{"compound": "ScTe", "space_group": "P63/mmc", "system": "Cl substituting for Te (site 2 of 2), 1 in 16", "method": "MS0", "DOS within ~0.4 eV of E_F [states/eV per atom]": 0.632}
{"compound": "rhombohedral Sb3Se4", "space_group": "No. 166", "system": "neutral Sb vacancy (VSb) (site 1 of 2), 49 atoms per supercell", "method": "TM", "DOS within ~0.4 eV of E_F [states/eV per atom]": 0.306}
{"compound": "orthorhombic Ni2Pd4Ge2Si", "space_group": "No. 38", "system": "neutral Si vacancy (VSi), 36 atoms per supercell", "method": "optB86b-vdW", "DOS within ~0.4 eV of E_F [states/eV per atom]": 0.417}
{"compound": "Ag5Cu3", "space_group": "P4/mmm", "system": "Au substituting for Ag (site 2 of 3), 1 in 20", "method": "DFT-PBEsol", "DOS within ~0.4 eV of E_F [states/eV per atom]": 0.288}
{"compound": "orthorhombic Cr5V", "space_group": "No. 65", "system": "neutral Cr vacancy (Vac_Cr) (next to 8 Cr), 24 atoms per supercell", "method": "DFT (r2SCAN)", "DOS within ~0.4 eV of E_F [states/eV per atom]": 0.715}
{"compound": "tetragonal BiIn2Ag9", "space_group": "No. 123", "method": "r2SCAN+D4", "DOS within ~0.4 eV of E_F [states/eV per atom]": 0.275}
{"compound": "NiAs-type titanium monoselenide", "space_group": "No. 194", "system": "Pb atom occupying a Ti lattice site (PbTi), site fraction 1/18", "method": "HISS", "remark": "doubtful: the k-mesh, or the interpolation on it, may be too coarse", "DOS within ~0.4 eV of E_F [states/eV per atom]": 0.408}
{"compound": "Ca2PtSi", "space_group": "R3m", "system": "neutral Ca vacancy (site 1 of 2), 28-atom cell", "method": "hybrid DFT (HSE06)", "DOS within ~0.4 eV of E_F [states/eV per atom]": 0.521}
{"compound": "trigonal Zn2CaSrSi2", "space_group": "No. 164", "system": "neutral Zn antisite on the Si site (ZnSi), 24 atoms per supercell", "method": "OFR2", "DOS within ~0.4 eV of E_F [states/eV per atom]": 0.326}
{"compound": "monoclinic Al2In4N5As", "space_group": "No. 8", "system": "neutral As antisite on the In site (AsIn) (site 3 of 4), 36 atoms per supercell", "method": "MS1", "DOS within ~0.4 eV of E_F [states/eV per atom]": 0.088}
{"compound": "Sc3GeS2", "space_group": "P-3m1", "method": "hybrid DFT (HSE06)", "DOS within ~0.4 eV of E_F [states/eV per atom]": 0.297, "Voigt–Reuss–Hill shear modulus [GPa]": 59.83, "modulus of elasticity (Hill average) [GPa]": 146.9, "c11 [GPa]": 162.8, "c12 [GPa]": 48.13, "c13 [GPa]": 58.27}
{"compound": "Ti7Al6", "space_group": "R-3m", "system": "neutral Ti vacancy (15-fold site), 52-atom cell", "method": "BEEF-vdW", "DOS within ~0.4 eV of E_F [states/eV per atom]": 0.901}
{"compound": "trigonal Al3FeZr3Si2", "space_group": "No. 157", "system": "neutral Si vacancy (VSi), 27 atoms per supercell", "method": "DFT (LDA)", "DOS within ~0.4 eV of E_F [states/eV per atom]": 0.613}
{"compound": "trigonal Hf4S3Se4Te", "space_group": "No. 156", "method": "optB88-vdW", "DOS within ~0.4 eV of E_F [states/eV per atom]": 0.201}
{"compound": "tetragonal Pd9ZrCa2", "space_group": "No. 123", "system": "Pt atom occupying a Pd lattice site (PtPd) (site 3 of 4), site fraction 1/18", "method": "r2SCAN-L", "DOS within ~0.4 eV of E_F [states/eV per atom]": 0.630}
{"compound": "trigonal In4N2PAs", "space_group": "No. 156", "system": "neutral In vacancy (VIn) (next to 3 N), 32 atoms per supercell", "method": "DFT (r2SCAN)", "DOS within ~0.4 eV of E_F [states/eV per atom]": 0.299}
{"compound": "Ta2Ti6Si5Ge3", "space_group": "Pm", "system": "Mo substituting for Ta (next to 3 Ge, 5 Si, 2 Ta and 2 Ti), 1 in 4", "method": "r2SCAN+SOC", "DOS within ~0.4 eV of E_F [states/eV per atom]": 0.551}
{"compound": "tetragonal Sn4AuPd3Ba2", "space_group": "No. 115", "system": "neutral Pd interstitial (Pd_i), 30 atoms per supercell", "method": "DFT-PBEsol", "DOS within ~0.4 eV of E_F [states/eV per atom]": 0.503}
{"compound": "LaIrAl6", "space_group": "P4/mmm", "method": "HISS", "DOS within ~0.4 eV of E_F [states/eV per atom]": 0.254}
{"compound": "Mn3Co", "space_group": "I4/mmm", "method": "DFT (r2SCAN)", "DOS within ~0.4 eV of E_F [states/eV per atom]": 1.273, "spin polarization near E_F [%]": -4.58, "largest local magnetic moment (spin contribution) [μB]": 3.050}
{"compound": "tetragonal InTiSc2O", "space_group": "No. 123", "system": "W atom occupying a Ti lattice site (WTi), site fraction 1/6", "method": "DFT-PBEsol", "DOS within ~0.4 eV of E_F [states/eV per atom]": 0.743, "spin polarization near E_F [%]": -0.12, "net spin magnetisation per cell [μB]": 0.973, "largest local magnetic moment (spin contribution) [μB]": 0.416}
{"compound": "Ti3CoPd2", "space_group": "P4/mmm", "method": "AM05", "DOS within ~0.4 eV of E_F [states/eV per atom]": 1.230, "largest local magnetic moment (spin contribution) [μB]": 0.008}
{"compound": "Zr2Ti6Si7Ge", "space_group": "Cm", "system": "neutral Zr-on-Ti antisite (site 5 of 5), 32-atom cell", "method": "DFT-PBEsol", "DOS within ~0.4 eV of E_F [states/eV per atom]": 0.381}
{"compound": "cubic Y4AsSe3", "space_group": "No. 221", "method": "DFT (r2SCAN)", "DOS within ~0.4 eV of E_F [states/eV per atom]": 0.420}
{"compound": "trigonal chromium(III) selenide", "space_group": "No. 163", "method": "DFT (LDA)", "DOS within ~0.4 eV of E_F [states/eV per atom]": 0.379, "largest local magnetic moment (spin contribution) [μB]": 3.304, "expt.": "Cr2Se3 (R-3): ordered moment 2.6 μB (for Cr, 6.5 K, quoted from the magnetic structure study of Adachi et al.)"}
{"compound": "CaV4O10", "space_group": "Pm", "system": "Cr substituting for V (site 2 of 4), 1 in 8", "method": "DFT-PBEsol", "remark": "doubtful: the cell isn't fully relaxed", "DOS within ~0.4 eV of E_F [states/eV per atom]": 0.267, "spin polarization near E_F [%]": -19.77, "net spin magnetisation per cell [μB]": 0.148, "largest local magnetic moment (spin contribution) [μB]": 0.537}
{"compound": "Ca2Pd3AuAs4", "space_group": "P-4m2", "method": "hybrid DFT (HSE06)", "DOS within ~0.4 eV of E_F [states/eV per atom]": 0.290}
{"compound": "HfNbPtS6", "space_group": "P3m1", "system": "neutral Li interstitial, 36-atom cell", "method": "mBEEF", "DOS within ~0.4 eV of E_F [states/eV per atom]": 0.269}
{"compound": "C15 Pt2Pu", "system": "neutral Pt vacancy (VPt), 24 atoms per supercell", "method": "DFT-PBEsol", "DOS within ~0.4 eV of E_F [states/eV per atom]": 2.284, "spin polarization near E_F [%]": 78.93, "net spin magnetisation per cell [μB]": 41.62, "largest local magnetic moment (spin contribution) [μB]": 4.993}
{"compound": "ScMnNi3Cu3", "space_group": "R3", "method": "DFT-PBEsol", "DOS within ~0.4 eV of E_F [states/eV per atom]": 0.636, "spin polarization near E_F [%]": -0.89, "largest local magnetic moment (spin contribution) [μB]": 3.439, "mixing energy relative to Sc2Ni3Cu3 and Mn2Ni3Cu3 in the R32 structure [meV per atom]": 12.45}
{"compound": "ScZrRuGa", "space_group": "P4mm", "system": "Cd substituting for Sc, 1 in 8", "method": "DFT (r2SCAN)", "DOS within ~0.4 eV of E_F [states/eV per atom]": 0.344}
{"compound": "Ta3NbC2N2", "space_group": "P3m1", "system": "neutral C-on-N antisite (next to 4 Ta), 32-atom cell", "method": "MS-B86bl", "DOS within ~0.4 eV of E_F [states/eV per atom]": 0.560}